DFT results

compound, space group, case, method, result, experiment
Li2ZrF6, P-31m, -, DFT (PBEsol), lattice parameter a 4.973 Å; lattice parameter c 4.637 Å; volumetric mass density 3.663 g/cm^3; mean nearest-neighbor separation 2.018 Å; distance from fluorine to the closest atom in its first coordination shell 2.017 Å; longest F–neighbour distance in the first coordination sphere 2.018 Å, "a = 4.973, c = 4.658 Å (diffraction)"
GeO4Sn, "Cmmm, no. 65", +2% equibiaxial strain in (001), DFT (PBE), longest O–neighbour distance in the first coordination sphere 2.159 Å; perpendicular strain ε⊥ along the (001) normal -1.246 %, -
diamond cubic Si, Fd-3m, -, DFT (PBE), Poisson's ratio νH in the Hill approximation 0.215; empirical-model Hv 9.463 GPa; longitudinal sound velocity vl (polycrystalline) 8.694 km/s; vt (polycrystal) 5.240 km/s; Debye temperature (elastic) 631.0 K, "Poisson's ratio 0.22 (polycrystal, polysilicon), Knoop hardness 1150 kgf/mm² (cubic, 298 K), longitudinal speed of sound 8.95 km/s (298 K, isotropic average from elastic moduli), transverse speed of sound 5.32 km/s (298 K, quasi-isotropic), Debye temperature 647 K (calorimetric, low-temperature limit, T to 0 K)"
InN4Sc3, "C2/m, no. 12", "ε = +1.5% along [001], all other strain components zero", DFT (PBE), direction-averaged hole mass mh (harmonic mean) 0.481 mₑ; strain energy per atom 3.074 meV per atom; applied uniaxial stress (σ > 0 for tension) 5.484 GPa, -
H2Mg2O5Si, "Imm2, no. 44", +1% equibiaxial strain in (001), r2SCAN meta-GGA, theoretical Eg^dir 5.317 eV, -
K2Mn2O3, P21/c, -1.5% biaxial strain in the (100) plane, DFT (PBE), cell volume per atom 16 Å³/atom, -
hexagonal close-packed Li, -, -, DFT (PBEsol), basal-plane ρλ 9.790 10⁻¹⁶ Ω m²; out-of-plane (c-axis) ρλ product 9.333 10⁻¹⁶ Ω m²; Poisson's ratio νH in the Hill approximation 0.352; longitudinal sound velocity vl (polycrystalline) 5.868 km/s; vt (polycrystal) 2.806 km/s; Debye temperature (elastic) 345.8 K, "Debye temperature 355 K (hcp, calorimetric); Li (Im-3m): longitudinal speed of sound 6030 m/s; Li (bcc, Im-3m): Poisson's ratio 0.36; Li (β (bcc, A2), Im-3m): transverse speed of sound 2820 m/s"
AlN5Sc2Y2, "Cm, no. 8", -2.4% uniaxial deformation along [100], PET-MAD-S 1.6+D3(BJ) (machine-learned potential), cell volume per atom 12 Å³/atom, -